## 3R-MoS2 (R3m), sheet, 2 layers
rVV10 results
calculated energy band gap: 1.1 eV

## trigonal Zn₆Se₂STe₃ (P31m)
AM05 results
calculated energy band gap: 0.5 eV

## monoclinic Sb₄SSe₂Te₃ (Cm), atomically thin sheet, 1-layer-thick film
PBE+D3(BJ) results
calculated energy band gap: 0.7 eV

## monoclinic Co₂Os (C2/c)
DFT (PBEsol) results
calculated energy band gap: 0.0 eV

## cubic MoC (F4̄3m), (110)-oriented surface, 6.6 Å thin film
DFT (PBEsol) results
calculated energy band gap: 0.0 eV
observed: bulk MoC (NaCl type, Fm-3m): band gap 0 eV (a metal, no gap)

## monoclinic Y₄ScInN₆ (Cm)
DFT (LDA) results
calculated energy band gap: 0.5 eV

## monoclinic WMoS₃Se (Cm)
HSE06@PBE results
calculated energy band gap: 1.3 eV

## hexagonal ZrWN₂ (P6̄)
DFT (PBE) results
calculated energy band gap: 0.0 eV

## zinc blende GaP, (110)-oriented surface, 11.7 Å thin film
HSE06@PBE results
calculated energy band gap: 1.9 eV
observed: bulk GaP (zinc blende, F-43m): band gap 2.34 eV (10 K)

## hexagonal AlInO₃ (P6₃/mmc), (101̄0)-oriented surface, 11.3 Å thin film
HSE06@PBE results
calculated energy band gap: 2.9 eV

## orthorhombic FeNiB₂ (Pmn2₁), (010)-oriented surface, 5.1 Å thin film
DFT (r2SCAN) results
calculated energy band gap: 0.0 eV

## triclinic HgZn₃S₂Te₂ (P1)
HSEsol results
calculated energy band gap: 0.5 eV

## monoclinic Sb₄Se₃Te₂S (Pm)
hybrid DFT (HSE06) results
calculated energy band gap: 0.4 eV

## Cs6BiSb (P4/mmm)
DFT (PBE) results
calculated energy band gap: 0.4 eV

## Mg4ZnO5 (Immm)
revPBE results
calculated energy band gap: 3.5 eV

## K4NaCl5 (Immm), (010) surface, 12.3 Å film
DFT (PBEsol) results
calculated energy band gap: 4.9 eV